Calculated properties

formula  space group  method  result  observed
MoSe₄I  P1̄  r²SCAN+rVV10  E above hull 0.0 meV per atom; atomisation energy per atom 3.43 eV/atom; mass density 5.41 g cm⁻³; formation energy E_f calculated with spin–orbit coupling (SOC) -0.379 eV/atom  -
Ba₄AsSe₃  I4/mmm  r²SCAN+rVV10  electric field gradient (EFG) Vzz at arsenic nuclei -19.0 ×10²¹ V/m²; EFG asymmetry parameter η at the As site 0.17; unsigned quadrupole coupling constant (QCC) of As 143 MHz; highest-frequency As NQR line 71.9 MHz  -
RbMgAcBr₆  P3̄1c  r²SCAN+rVV10  mean Bader charge on rubidium atoms 0.86 e; mean Bader charge on magnesium atoms 1.72 e; mean Bader charge on actinium atoms 2.18 e; mean Bader charge on bromine atoms -0.79 e  -
Sc₄BiSb₂As  P2/m  HSE06 hybrid DFT  calculated band gap 0.00 eV  -
Ba₄Nd₄Zn₃PtO₁₅  P6₃mc  r2SCAN meta-GGA  mean atomic volume 15.1 Å3/atom  volume 15.08 Å³/atom (diffraction)
Li2UI6  P-31c  r²SCAN+rVV10  mean Bader charge on lithium atoms 0.91 e; mean Bader charge on uranium atoms 2.00 e; mean Bader charge on iodine atoms -0.64 e  -
CaPu₂B₁₀O₁₉  C2  r²SCAN+U  distance between the nearest boron and oxygen atoms 1.34 angstrom; distance between the nearest plutonium and oxygen atoms 2.24 angstrom; distance between the nearest calcium and oxygen atoms 2.33 angstrom  -
VWN  P4/nmm  r2SCAN meta-GGA  density of electronic states at εF 0.41 per eV per atom  -
Nb3Ru4Zn  I4/mmm  r2SCAN meta-GGA  shear modulus G 96.9 GPa; Young's modulus of elasticity 257 GPa; Poisson coefficient 0.33; mass density 10.3 g cm⁻³; bulk modulus (K) 245 GPa; elastic anisotropy (universal index) 0.10  -
C₂₆H₂₈O₂S₄  P1̄  r²SCAN+rVV10  calculated direct gap Eg^dir 0.56 eV  -
Rb₂PbF₄  Pbam  r2SCAN meta-GGA  hole effective mass along [001] 1.7 m0; effective hole mass parallel to b 19 m0; hole effective mass along [100] 29 m0  -
NaBa₂TcH₆  Fm3̄m  r2SCAN meta-GGA  mean Na Bader volume 8.9 Å^3; mean Ba Bader volume 26.0 Å^3; mean Tc Bader volume 18.6 Å^3; mean H Bader volume 9.4 Å^3  -
C14H12S6  C2/c  r²SCAN+rVV10  effective mass of electrons at an angle of 2° to the crystallographic a axis 3.8 m0; electron effective mass me* at 2° from the (001) normal 11 m0; me* along b 13 m0  -
RbNaMnCl₄  P2₁/m  r²SCAN+U+rVV10  DOS effective mass md* of the conduction band 0.52 m0; CB effective density of states at 300 K 9.4e+18 per cm³; separation between the lowest conduction band and the next one of the same spin 0.27 eV; effective mass (holes) 2.3 m0; DOS effective mass m*_DOS (holes) 7.7 m0; effective density of states for holes at T = 300 K 5.3e+20 per cm³  -
Zr₂Rh₅Ge  Pbam  r2SCAN meta-GGA  reflectivity (450 nm) 55 %; reflectivity (550 nm) 54 %; reflectivity (633 nm) 55 %; reflectivity (650 nm) 55 %  -
La₅IrIn₂  Pbam  r2SCAN meta-GGA  worst-axis ρ0λ 32.2 ×10⁻¹⁶ Ω m²  -